Simulation summary

We ran HSE06 on AuInS2 (R-3m) and found that its formation energy is -0.48 eV/atom.
We ran PBEsol on magnesium boron nitride (Mg3BN3) (P4/mmm) and found that its volume is 10.6 Å³/atom. Experimentally, Mg3BN3 (P63/mmc) has a volume of 12.46 Å³/atom (diffraction).
We ran PBEsol on Mg2Be3S4Se (Imm2) and found that its hole mass (harmonic mean over directions) is 0.735 m_e, its shear modulus (Hill average) is 32.84 GPa, its Young's modulus (Hill average) is 86.01 GPa, its Poisson's ratio (Hill average) is 0.310 and its longitudinal speed of sound in a polycrystal is 6.714 km/s.
We ran PET-OMat-S (machine-learned potential) on CoNi3 (I4/mmm) and found that its elastic constant C44 is 134.9 GPa, its Poisson's ratio (Hill average) is 0.284, its longitudinal speed of sound in a polycrystal is 5.955 km/s, its transverse speed of sound in a polycrystal is 3.271 km/s and its elastic Debye temperature is 491.4 K.
When zirconium nitride iodide (ZrNI) (P4/nmm) is calculated with r2SCAN+D3(BJ), the density is 5.832 g/cm³, the mean distance to the nearest neighbour is 2.531 Å, the lattice constant a is 3.788 Å, the lattice constant c is 9.212 Å and the mean distance from the Zr site to its 4 nearest neighbours is 2.128 Å. When ZrNI (FeOCl type, Pmmn) is measured, the density is 5.31 g/cm³ (X-ray density, X-ray powder diffraction).
We ran HSE06 on NbAgCu4 (F-43m) and found that its density of states within about 0.2 eV of the Fermi level is 0.338 states/eV per atom, its shear modulus (Hill average) is 68.58 GPa, its Young's modulus (Hill average) is 178.4 GPa, its elastic constant C11 is 226.1 GPa, its elastic constant C12 is 111.0 GPa and its elastic constant C44 is 77.10 GPa.
We ran r2SCAN-L on SnPbAuI7 (P1) and found that its formation energy is -0.58 eV/atom.
We ran SevenNet-0 (machine-learned potential) on SnGe3C2 (Cm) (at 4 GPa) (remark: doubtful: it relaxed to a cell whose proportions differ from the given one's by over 8%) and found that its volume is 16.3 Å³/atom.